First-principles data

DFT (PBEsol) gives ordered In0.25Al0.75As (P2/m, monoclinic) (2.5 GPa) a volume of 18.8 Å³/atom.

DFT (LDA) predicts that GaIn2ScO6 (R3, rhombohedral) (-2% isotropic strain within the (0001) plane) has a volume of 11.2 Å³/atom.

PET-OMat-S (machine-learned potential) predicts that D019 GaTi3 (-1.5% isotropic strain within the (0001) plane) (remark: without LO-TO splitting) has a highest zone-center phonon frequency of 285 cm-1.

DFT (r2SCAN) predicts that CsCl-type CsBr (Pm-3m) has a calculated band gap of 5.18 eV. When CsBr (Pm-3m) is measured, the band gap is 7.3 eV (CsCl type, mostly low-temperature values).

DFT (PBEsol) predicts that Zn3WN4 (Pmn21) (-3.6% biaxial strain in the (100) plane) has a lattice constant a of 6.734 Å, a lattice constant b of 5.418 Å, a lattice constant c of 5.115 Å, a density of 7.759 g/cm³, a mean distance to the nearest neighbour of 1.914 Å and a shortest distance from W to its first shell of neighbours of 1.854 Å. In experiments on Zn3WN4 (Pmn21), a = 6.56, b = 5.681, c = 5.324 Å (synchrotron powder XRD, on the paper's own axes).

DFT (PBE) predicts that Al4SbPS3 (P-6m2, hexagonal) has a lattice constant a of 7.668 Å, a lattice constant c of 3.732 Å, a density of 3.119 g/cm³, a mean distance to the nearest neighbour of 2.457 Å, a shortest distance from P to its first shell of neighbours of 2.359 Å and a longest distance from P to its first shell of neighbours of 2.359 Å.

rev-vdW-DF2 gives PbSnSTe (Amm2) a hole mass (harmonic mean over directions) of 0.193 m_e.

SevenNet-l3i5 (machine-learned potential) predicts that K4ZnP2 (R-3m) (+1% biaxial strain in the (0001) plane) has a volume of 35.5 Å³/atom. Measurements on unstrained K4ZnP2 (R-3m) find a volume of 34.53 Å³/atom (diffraction).

DFT (PBEsol) predicts that MnRhNiSn (F-43m) has a net magnetic moment of 1.05 μB/atom. In experiments on MnRhNiSn (L2_1 Heusler, Fm-3m), the saturation moment per atom is 1.01 μB.

DFT (r2SCAN) predicts that GaN (Fm-3m) (on the lattice of ScN) has a mean distance to the nearest neighbour of 2.255 Å and a mean distance from the Ga site to its 6 nearest neighbours of 2.255 Å.

PW91 predicts that FeCo (R-3m) has a calculated band gap of 0.00 eV. In experiments on FeCo (phase not stated), the band gap is 0 eV (metallic, no gap).

DFT (r2SCAN) predicts that Re5Sr5Si6 (Cm, monoclinic) has a density of states within about 0.4 eV of the Fermi level of 0.540 states/eV per atom.